InCuRb2H4 (Amm2) was studied in r²SCAN, where its total magnetic moment per atom equals 0.0 Bohr magnetons per atom. Within phonons alone in r2SCAN, at 300 K, Bi2Ni (Fm-3m) is found to have a r2SCAN electron mean free path at 300 K of 12.8 nm. MoO3 (P21) was studied in HSE06+D3, where its atomic volume equals 14 Å³/atom. In the lab, MoO3 (Pnma) shows a volume of 12.69 Å³/atom (diffraction). Tl2TeBr6 (Fm-3m) was studied in HSE06, where its computed E_g (direct) equals 2.63 eV. Experiment gives Tl2TeBr6 (P4/mnc) an optical gap of 2.06 eV (optical). Na2MgSiS4 (I-4) was studied in DD-r2SCANH, where its lowest direct band-to-band transition energy minus band gap in DD-r2SCANH equals 0.15 eV. TlNaO (I4/m) was studied in r2SCAN+rVV10, where its calculated density equals 6.63 g/cm^3, its energy relative to the most stable decomposition products equals 70 meV/atom and its energy of cohesion equals 3.14 eV/atom. calcite-type gallium borate (R-3c) was studied in r²SCAN, where its electron effective mass for density of states calculations equals 0.66 m_0, its effective electron mass m_n* in the direction of lowest mass equals 0.45 m_0, its effective electron mass m_n* in the direction of largest mass equals 1.48 m_0, its CB to CB+1 separation ΔE at the CBM k-point equals 2.26 eV, its m*_DOS,h equals 9.99 m_0 and its effective hole mass m_h* along the direction of smallest mass equals 2.09 m_0. Within r2SCAN+rVV10, KZnScSe3 (P21/m) is found to have a calculated density of 4.14 g/cm^3 and an energy of cohesion of 3.99 eV/atom. Within r²SCAN, Nb3H (I-4m2) is found to have a total magnetic moment per atom of 0.0 Bohr magnetons per atom. Pt2Si3 (P63/mmc) was studied in r²SCAN, where its ⟨σ_abs⟩/V over the 700–1350 nm band for a small sphere in H₂O equals 7.4 μm² per μm³ and its ⟨σ_abs⟩/V over the 400–700 nm band for a small sphere in H₂O equals 16.2 μm² per μm³. NaI3Br3 (P-1) was studied in HSE06, where its computed E_g (direct) equals 1.93 eV. Within derived from a calculation of effective masses (r2SCAN on HSE06+D3's structure, without spin-orbit coupling), SmSI-type hafnium nitride chloride is found to have an electron effective mass averaged in the layer plane from r2SCAN of 0.59 m_0.